Calculated properties

formula & symmetry & system & theory & remark & result & experimental value \\
\hline
wurtzite GaAs & - & +3% biaxial strain in the (11-20) plane & GFN1-xTB (tight binding) & - & lowest zone-center optical phonon frequency (negative if imaginary) 50.60 cm-1 & - \\
ordered Sr₀.₅Ca₀.₅F & R3̄m & - & PET-MAD-S 1.6 (machine-learned potential) & - & lowest zone-center optical phonon frequency (negative if imaginary) 124.7 cm-1 & - \\
NaCaLuH₆ & P6̄ & - & HSE & - & lowest zone-center optical phonon frequency (negative if imaginary) 35.69 cm-1 & - \\
Sr₂MgO₂ClBr & I4mm & - & GGA-PBEsol & - & lowest zone-center optical phonon frequency (negative if imaginary) 84.00 cm-1; average high-frequency dielectric constant 3.673; long-wavelength index of refraction (isotropic average) 1.916; ne − no 0.044 & - \\
InAl₅P₄As₂ & P3m1 & - & PET-MAD-S 1.6 (machine-learned potential) & - & lowest zone-center optical phonon frequency (negative if imaginary) 40.32 cm-1 & - \\
CaBiO₂I & I4mm & - & HSE & - & lowest zone-center optical phonon frequency (negative if imaginary) 45.74 cm-1 & - \\
Hg₂AsI₂ & P1̄ & at 6 GPa & PET-MAD-S 1.6+D3(BJ) (machine-learned potential) & - & lowest zone-center optical phonon frequency (negative if imaginary) 30.06 cm-1 & - \\
ordered Hf₀.₅Zr₀.₅O₂ & Cmmm & +1% biaxial strain in the (100) plane & r²SCAN & - & lowest zone-center optical phonon frequency (negative if imaginary) 109.2 cm-1; directionally averaged lattice thermal conductivity κL at room temperature 16.34 W/m-K; mean phonon thermal conductivity κph at room temperature, excluding phonon-isotope scattering 16.49 W/m-K & - \\
Ba₂BiNbO₆ & R3̄ & -1% biaxial strain in the (0001) plane & r²SCAN & - & lowest zone-center optical phonon frequency (negative if imaginary) -41.84 cm-1; average high-frequency dielectric constant 5.452; long-wavelength index of refraction (isotropic average) 2.335; ne − no -0.011 & - \\
SO₂Cl₂ & Fdd2 & - & r2SCAN+D3(BJ) & - & lowest zone-center optical phonon frequency (negative if imaginary) -29.91 cm-1 & - \\
Sn2GeSi & C2 & +2.4% uniaxial strain along [100], other dimensions held & r²SCAN & - & lowest zone-center optical phonon frequency (negative if imaginary) 60.40 cm-1 & - \\
La₃AuCu₂ & P4/mmm & - & PET-OMAD-S (machine-learned potential) & - & lowest zone-center optical phonon frequency (negative if imaginary) 37.31 cm-1 & - \\
alpha-quartz SiO2 & P3221 & - & r²SCAN & - & lowest zone-center optical phonon frequency (negative if imaginary) 129.4 cm-1; directionally averaged lattice thermal conductivity κL at room temperature 7.053 W/m-K; basal-plane (⊥ c) lattice thermal conductivity at room temperature 5.506 W/m-K; c-axis lattice thermal conductivity at room temperature 10.15 W/m-K; mean phonon thermal conductivity κph at room temperature, excluding phonon-isotope scattering 7.069 W/m-K & thermal conductivity 7.7 W/(m K) (quartz, at Earth-surface temperature), thermal conductivity 0.0621 W/(cm K) (α-quartz, single crystal, in the basal plane, 300 K), thermal conductivity 9.2 W/(m K) (quartz, single crystal, along c, 298 K) \\
La4Al2O & I4/mmm & - & GGA-PBEsol & - & lowest zone-center optical phonon frequency (negative if imaginary) 55.39 cm-1; phonon-limited basal-plane resistivity at room temperature 150.0 μΩ·cm; c-axis ρe-ph at room temperature 97.44 μΩ·cm; dimensionless electron–phonon coupling λel-ph 0.919; electron MFP at room temperature 1.683 nm & - \\
BaNi₂Cd & R3̄m & - & GGA-PBEsol & - & lowest zone-center optical phonon frequency (negative if imaginary) 51.27 cm-1 & - \\
Cs₂Li₂ThO₄ & C2/m & - & MACE-MPA-0 (machine-learned potential) & - & lowest zone-center optical phonon frequency (negative if imaginary) 40.71 cm-1 & - \\
SrGaP & P4/nmm & - & GGA-PBEsol & - & lowest zone-center optical phonon frequency (negative if imaginary) -53.77 cm-1 & - \\
CaPdAlSi₂ & I4̄m2 & +3.6% biaxial strain in the (100) plane, other dimensions held & r²SCAN & - & lowest zone-center optical phonon frequency (negative if imaginary) 58.58 cm-1 & - \\
AgI & Cmme & - & rVV10 & - & lowest zone-center optical phonon frequency (negative if imaginary) -27.20 cm-1 & - \\
ordered Cd₀.₂₅Zn₀.₇₅O & P4̄m2 & +0.5% uniaxial strain along [001] & r²SCAN & - & lowest zone-center optical phonon frequency (negative if imaginary) 63.94 cm-1 & - \\
ordered Mg₀.₆Zn₀.₄O & I4/mmm & - & GGA-PBEsol & - & lowest zone-center optical phonon frequency (negative if imaginary) 115.1 cm-1; directionally averaged lattice thermal conductivity κL at room temperature 13.02 W/m-K; basal-plane (⊥ c) lattice thermal conductivity at room temperature 14.27 W/m-K; mean phonon thermal conductivity κph at room temperature, excluding phonon-isotope scattering 13.29 W/m-K & - \\
YTlSSe & P6̄m2 & -3.6% uniaxial strain along [0001] & PET-MAD-S 1.6 (machine-learned potential) & - & lowest zone-center optical phonon frequency (negative if imaginary) 35.87 cm-1 & - \\
FeV₂S₆ & C2/m & - & rVV10 & - & lowest zone-center optical phonon frequency (negative if imaginary) -158.9 cm-1 & - \\
BTe & P3̄m1 & - & PBEsol+D3(BJ) & - & lowest zone-center optical phonon frequency (negative if imaginary) 92.14 cm-1 & - \\
Sr₃GaO & Pm3̄m & - & SevenNet-l3i5 (machine-learned potential) & - & lowest zone-center optical phonon frequency (negative if imaginary) 61.73 cm-1 & - \\
Nb₈Hf & I4/mmm & - & SevenNet-0 (machine-learned potential) & - & lowest zone-center optical phonon frequency (negative if imaginary) 63.22 cm-1 & - \\
Hf₃N₄ & R3̄m & - & r²SCAN & - & lowest zone-center optical phonon frequency (negative if imaginary) 58.69 cm-1 & - \\
Sr₄Ti₃O₁₀ & I4/mmm & -0.8% biaxial strain in the (110) plane & r²SCAN & - & lowest zone-center optical phonon frequency (negative if imaginary) 45.54 cm-1; average high-frequency dielectric constant 5.092; long-wavelength index of refraction (isotropic average) 2.256 & unstrained Sr4Ti3O10 (I4/mmm): electronic permittivity 4.7 (powder, infrared reflectivity fit) \\
LiInTe2 & P-3m1 & +1.5% uniaxial strain along [11-20], other dimensions held & PET-OMat-S (machine-learned potential) & - & lowest zone-center optical phonon frequency (negative if imaginary) 72.60 cm-1 & - \\
Ac₄N₂Se₃ & C2/m & on the lattice of Ac4N2S3 & GGA-PBEsol & - & lowest zone-center optical phonon frequency (negative if imaginary) 54.37 cm-1 & - \\
CsCl-type MnPd & - & -1.2% biaxial strain in the (001) plane & HSE & not the ground state & lowest zone-center optical phonon frequency (negative if imaginary) 190.3 cm-1 & - \\
Cu2NiAl3 & P4/mmm & - & HSE12s & - & lowest zone-center optical phonon frequency (negative if imaginary) 118.2 cm-1 & - \\